## C8H2F4S4 [C2/m], at 4.5 GPa
r²SCAN+D3(BJ) results
electron effective mass m*: 1.84 m_0

## Hg$_{3}$Be$_{2}$S$_{5}$ [#160], -2% strain applied along the [0001] axis
DFT-PBEsol results
remark: doubtful: the gap is so narrow that the bands may be inverted
electron effective mass m*: 0.07 m_0

## YSb$_{2}$O$_{4}$Cl [#123]
BLYP+U results
electron effective mass m*: 0.31 m_0

## C$_{10}$H$_{10}$F$_{6}$BrN$_{2}$P [#12]
rVV10 results
remark: doubtful
electron effective mass m*: 3.31 m_0

## ScInS2 [P63/mmc], -0.5% biaxial strain in the (10-10) plane
DFT-HSE06 results
electron effective mass m*: 0.39 m_0

## SrPdO$_{3}$ [#194], in the unit cell of BaPdO$_{3}$
DFT-PBEsol results
electron effective mass m*: 1.05 m_0

## CdAs$_{2}$ (cadmium diarsenide) [#98], -0.8% biaxial strain parallel to (100)
HLE17 results
electron effective mass m*: 0.11 m_0
lab value: unstrained CdAs2 (I4122): electron mass 0.2 m_e

## 3R-molybdenum(IV) selenide [#160], -2% strain applied along the [0001] axis
r²SCAN+D3(BJ) results
electron effective mass m*: 0.61 m_0
lab value: MoSe2 (1H monolayer, P63/mmc): electron mass 0.8 m_e (monolayer, temperature dependence of Shubnikov-de Haas oscillation amplitude)

## C$_{3}$ClN [#11], external pressure of 3 GPa
GLLB-SC results
electron effective mass m*: 1.09 m_0

## Sn$_{3}$Br$_{4}$I$_{2}$ [#164]
DFT (LDA) results
electron effective mass m*: 0.50 m_0

## C$_{8}$H$_{6}$F$_{4}$ [#2]
r²SCAN+D3(BJ) results
remark: doubtful
electron effective mass m*: 2.33 m_0

## Pb$_{6}$STe$_{5}$ [#12], -2% biaxial strain parallel to (010)
DFT-r2SCAN results
electron effective mass m*: 0.15 m_0